crystal; symmetry; case; functional; remark; result; measured
BVS4; Cmmm, No. 65; external pressure of 15 GPa; DFT-PBE; -; magnetic moment per atom 0.00 μB per atom; -
PbBr2; P42/mnm, No. 136; -; DFT-PBEsol; -; "lattice parameter a 7.050 angstrom; cell length c 4.515 angstrom; density 5.431 g/cm^3; avg. NN distance rNN 2.999 angstrom; minimum first-shell distance around Br 2.999 angstrom; distance from bromine to the furthest atom in its first coordination sphere 3.007 angstrom"; PbBr2 (Pnma): density = 6.66 g/cm³
PdPb4; Ccce; +0.5% uniaxial strain along [010]; DFT-PBEsol; -; computed E_gap 0.00 eV; -
ordered PtSi0.25Sn0.75; Pm, No. 6; -; DFT-PBEsol; -; density of electronic states g(E) within roughly 0.2 eV on either side of the Fermi level 0.263 states/eV per atom; -
Re2CsP2; I4/mmm, No. 139; -; PET-OMat-S (machine-learned potential); without LO-TO splitting; maximum zone-center phonon frequency (no LO-TO splitting) 361 1/cm; -
Al2In2NAs3; Pm, No. 6; ε = +2.4% along [100], all other strain components zero; WC; -; "density of electronic states g(E) within roughly 0.2 eV on either side of the Fermi level 0.087 states/eV per atom; strain energy Es 3.639 meV atom⁻¹; σ (uniaxial, tension positive) 2.225 GPa"; -
CrCuTe2; P-3m1, No. 164; -; AM05; doubtful: it includes the strain energy of another functional's geometry; ΔEf 0.05 eV per atom; -
AlLuLa2O6; R-3, No. 148; -; hybrid DFT (HSE06); -; computed E_gap 6.36 eV; -
ordered Mo0.75W0.25S2; Imm2, No. 44; +1% (010) biaxial strain; rev-vdW-DF2; -; volume per atom 18.2 Å³/atom; -
double perovskite MoNiBa2O6; -; external pressure of 4.5 GPa; DFT-PBE; -; volume per atom 12.9 Å³/atom; MoNiBa2O6 (Fm-3m) at ambient pressure: volume = 13.03 Å³/atom (diffraction)
CuNaS; P4/nmm, No. 129; constrained to the NaCuSe lattice; DFT-PBEsol; -; bulk modulus B0 20 GPa; -
Mg2Sb2O7; C2/m, No. 12; -; DFT (r2SCAN); -; ΔEf -2.04 eV per atom; -